Compound; Symmetry; System; Method; Remark; Volume [Å³/atom]; measured
Ga7AlAs6Sb2; Pm; -; GFN1-xTB (tight binding); -; 25; -
CoNiSi4; P4/mmm; -0.75% uniaxial strain along [100]; MACE-MPA-0 (machine-learned potential); -; 13; -
SrSnBi2; I4/mmm; uniaxial [110] strain of -0.8%; DFT-PBEsol; -; 30; -
BaAl2SnO6; P4/mmm; -; rigid-ion Morse (force field); -; 11; -
stannite copper cadmium tin selenide; -; at p = 4 GPa; PET-OMat-S (machine-learned potential); -; 24; Cu2CdSnSe4 (I-42m) at ambient pressure: volume 24.26 Å³/atom (diffraction)
SrCaHfZrO6; F-43m; at 12 GPa; PET-OMat-S (machine-learned potential); -; 13; -
LuTi5; P6/mmm; -; MACE-MPA-0 (machine-learned potential); doubtful: it relaxed to a cell whose proportions differ from the given one's by over 8%; 21; -
Cr5NiTe6; P-3m1; -; PET-OMat-S (machine-learned potential); -; 22; -
antiperovskite Sc3BIn; -; -; DFT-PBE; -; 21; volume 18.96 Å³/atom (diffraction)
ScHf2Nb; Pmm2; -1% isotropic strain within the (001) plane; DFT-PBE; -; 21; -
NbNi3; Pmmn; -3% biaxial strain in the (001) plane; DFT-PBE; -; 12; unstrained NbNi3 (Pmmn): volume 12.32 Å³/atom (diffraction)
PdNi3GeSi3; Pm; at p = 16 GPa; PET-OMat-S (machine-learned potential); -; 12; -